First-principles data

Within r2SCAN+rVV10, chalcopyrite silver thiogallate [I4̄2d, No. 122] is found to have a mass per unit volume of 4.73 g/cc, an E_hull (compound itself excluded from the hull) of -61 meV per atom and a cohesive energy (E_coh) of 3.71 eV per atom. Measurements on it find a density of 4.72 g/cm³ (chalcopyrite, X-ray). Sr₃P₂O₂S₆ [P3̄m1, No. 164] was studied in HSE06, where its volume equals 22.8 Å³ per atom. Within r2SCAN+rVV10, the (101) surface of In2SeS2 [I41md] (remark: may be polar) is found to have a γ_surf of 0.63 J m⁻². Ca₂VO₄ [I4/mmm, No. 139] was studied in r²SCAN, where its reflectivity difference ΔR between polarisations at λ = 633 nm equals 8 points, its mean imaginary relative permittivity ε″ due to interband transitions in the 800–2500 nm range equals 0.1, its spectrally averaged (700–1350 nm) volume-normalised absorption of a small nanosphere in water equals 13.8 μm² per μm³ and its spectrally averaged (400–700 nm) volume-normalised absorption of a small nanosphere in water equals 3.5 μm² per μm³. zinc cyanamide (ZnCN₂) [I4̄m2, No. 119] was studied in r2SCAN+rVV10, where its volume equals 12.8 Å³ per atom. In the lab, ZnCN2 (I-42d) shows a volume of 13.16 Å³/atom (293 K, diffraction). HgBeS₂ [I4̄2d, No. 122] was studied in AMSET without the carriers' screening of phonons (r2SCAN's bands fitted to HSE06's, with spin-orbit coupling), where its electron mobility at 600 K (AMSET) equals 31 cm² V⁻¹ s⁻¹, its (S²σ)_max (n-type, T = 600 K, AMSET) equals 2.6 μW/(cm K²), its Seebeck coefficient calculated with AMSET at 600 K and an electron concentration of 10¹⁹ cm⁻³ equals -219 μV K⁻¹, its ZT at optimal n-type doping (T = 600 K, assumed κ_L) equals 0.13, its AMSET-calculated n-type mobility at 600 K along the axis with the second-highest mobility equals 34 cm² V⁻¹ s⁻¹ and its electron POP scattering rate at 600 K (undoped crystal) equals 191.0 per ps. ZnIn₄P₄S (101̄1) [R3m, No. 160] was studied in r²SCAN, where its γ_surf equals 0.89 J m⁻². Ni₃Zn₅ [Cmmm, No. 65] was studied in r²SCAN, where its volume equals 12.1 Å³ per atom. HgBe₂Se₃ [Cc, No. 9] was studied in phonons at Γ and the response to a field (r2SCAN), where its static dielectric constant ε_s (AMSET input) equals 11.7 and its effective polar phonon frequency in energy units equals 22 meV. Within r²SCAN, MnScGaS₄ [Pnma, No. 62] is found to have a mass per unit volume of 3.43 g/cc, an E_hull (compound itself excluded from the hull) of 21 meV per atom and a cohesive energy (E_coh) of 4.51 eV per atom. rocksalt lanthanum monoxide [Fm3̄m, No. 225] was studied in r2SCAN+rVV10, where its mass per unit volume equals 7.62 g/cc, its E_hull (compound itself excluded from the hull) equals -15 meV per atom, its cohesive energy (E_coh) equals 6.67 eV per atom and its electronic DOS g(E_F) equals 0.51 per eV per atom. FeGa4 [Im-3m] was studied in r²SCAN, where its maximum on-site magnetic moment equals 1.91 μ_B, its saturation magnetisation μ_0M_s equals 0.25 T, its absolute DOS spin polarization at E_F equals 66 % and its lowest energy among non-FM spin configurations, referenced to FM equals 216 meV per magnetic atom. SrLaMgSbO₆ [Pc, No. 7] was studied in HSE06, where its theoretical minimum direct band gap equals 5.58 eV. Y₂GeP [Cmcm, No. 63] was studied in HSE06, where its heat of formation equals -1.40 eV per atom. ScZr₄N₄ [I4/m, No. 87] was studied in r2SCAN with the coupling to phonons, where its Sommerfeld coefficient γ (r2SCAN, SOC-corrected where applicable) equals 14.67 mJ/(mol K²). Within HSE06, wurtzite-derived zinc silicon nitride (carriers: electrons) is found to have a minimum eigenvalue of the electron effective mass tensor at the HSE06 level of 0.34 m_0, a maximum eigenvalue of the electron effective mass tensor at the HSE06 level of 0.39 m_0, an assured HSE06 electron DOS effective mass of 0.35 m_0, an n-type Fermi surface complexity factor N_v*K* from HSE06 of 1, an assured electron complexity factor (HSE06) of 1 and a smallest HSE06-calculated vertical energy difference between the electron band and the next band near the CB edge of 1.92 eV.